Computed values

trigonal Mo1 S3 Se1 W1 (P3m1) was studied in PBE+D3(BJ), where its volume equals 17.9 Å³/atom. Within PW91, tetragonal barium hafnium tin oxide (Ba3HfSn2O9) (P4/mmm) (remark: doubtful: it includes the strain energy of another functional's geometry) is found to have a formation energy of -2.63 eV/atom. B2 IrAl (Pm-3m) was studied in SevenNet-l3i5 (machine-learned potential), where its shear modulus (Hill average) equals 42.03 GPa, its Young's modulus (Hill average) equals 119.0 GPa, its elastic constant C11 equals 253.1 GPa, its elastic constant C12 equals 228.9 GPa and its elastic constant C44 equals 90.15 GPa. Within r2SCAN+rVV10, hexagonal tungsten platinum sulfide (WPtS4) (P-6m2) is found to have a calculated band gap of 0.00 eV. monoclinic Bi4 Se1 Te5 (Cm) was studied in PBE+D3(BJ), where its density equals 8.098 g/cm³, its mean distance to the nearest neighbour equals 2.946 Å, its lattice constant a equals 15.38 Å, its lattice constant b equals 4.267 Å, its lattice constant c equals 9.731 Å and its β of the conventional cell equals 94.00 °. rhombohedral cobalt palladium silicide (CoPdSi4) (R-3m) (-2% axial strain in the [0001] direction) was studied in rSCAN (remark: doubtful: the average over energy may be far from the value at the Fermi level itself, and can even change the other way), where its density of states within about 0.4 eV of the Fermi level equals 0.206 states/eV per atom. Within PBEsol, Ni3Sb2PBr (C2) (+0.75% uniaxial strain along [100]) is found to have a volume of 17.2 Å³/atom. orthorhombic gadolinium cerium oxide (Gd3CeO4) (Amm2) was studied in PBE, where its magnetic moment equals 3.04 μB/atom. Experimentally, TaC (Fm-3m) has a bulk modulus of 330 GPa. Within revPBE, rocksalt TaC (Fm-3m) is found to have a bulk modulus of 318 GPa. Within PBE, rhombohedral Ag1 Br1 Cu1 I1 (R3m) is found to have an electron effective mass of 0.16 m_e. Within revPBE, trigonal Ge2 Sb1 Te5 V1 (P3m1) ((0001)-plane biaxial strain: -1.6%) is found to have a density of states within about 0.2 eV of the Fermi level of 0.442 states/eV per atom, a spin polarisation near the Fermi level of 90.29 % and a largest spin moment on one atom of 2.141 μB. Within PET-OMat-S (machine-learned potential), monoclinic scandium indium aluminum nitride (Sc2InAl2N5) (C2/c) is found to have a bulk modulus of 203 GPa. A sheet of GeSe (-0.5% biaxial strain in its plane) was studied in LDA, where its energy relative to the unstrained cell equals 0.458 meV/atom and its mean in-plane stress, positive in tension equals -0.249 N/m. Measurements on La2MoO6 (I-42m) find a band gap of 3.65 eV (powder, absorption edge from reflection spectrum). Within HSE06@PBE, trigonal lanthanum molybdenum oxide (La2MoO6) (P-31m) is found to have a calculated smallest direct gap of 3.451 eV. Zn3PAs (Cmme) (at 16 GPa) was studied in r2SCAN, where its calculated band gap equals 0.00 eV. tetragonal cesium palladium chloride (Cs2PdCl4) (P4/mmm) was studied in PBEsol, where its calculated band gap equals 1.75 eV.